B2 LuIr (space group Pm-3m) by PET-OMat (a learned potential that was trained on PBE), at its own relaxed structure and not DFT's => volume per atom 18.9 Å3/atom [expt.: volume 18.50 Å³/atom (diffraction)]
AlB2-type ErSi₂ by vdW-DF-cx => volume per atom 18.3 Å3/atom
Co3 Lu1 (space group R-3m) by PBEsol => volume per atom 13.4 Å3/atom
Na2Be4(B2O5)(BO3)2 (space group P1) by SCAN => volume per atom 9.5 Å3/atom
columbite-type MgNb₂O₆ by revPBE => volume per atom 11.9 Å3/atom [expt.: volume 11.31 Å³/atom (diffraction)]
MnGeP₂ chalcopyrite by BLYP => volume per atom 21.6 Å3/atom
orpiment (As₂S₃) (space group P2₁/c) by PBE (remark: it relaxed far from the starting structure) => volume per atom 29.3 Å3/atom [expt.: volume 23.14 Å³/atom (diffraction)]
La3 Ni1 (space group Pnma) by B3LYP => volume per atom 32.6 Å3/atom
long-period superstructure epsilon-Cu₃Sn by r²SCAN => volume per atom 14.0 Å3/atom [expt.: volume 14.29 Å³/atom (293 K, diffraction)]
Fe2 O4 Si1 (space group Pnma) by PBE => volume per atom 11.0 Å3/atom [expt.: volume 10.96 Å³/atom (296 K, diffraction)]
K1 Sb1 (space group P2₁/c) by r²SCAN => volume per atom 38.7 Å3/atom [expt.: volume 37.95 Å³/atom (diffraction)]
La1 Te3 (space group Cmcm) by revTPSS => volume per atom 32.0 Å3/atom
C1 Nb2 (space group Pnma) by rVV10 => volume per atom 14.4 Å3/atom
olivine-type LiNiPO₄ by PBE+U => volume per atom 10.3 Å3/atom [expt.: volume 9.81 Å³/atom (diffraction)]
Eu1 O4 V1 (space group I4₁/amd) by HSE06 => volume per atom 13.9 Å3/atom
perovskite KCuF₃ (space group I4/mcm) by PBE => volume per atom 14.2 Å3/atom [expt.: volume 13.49 Å³/atom (diffraction)]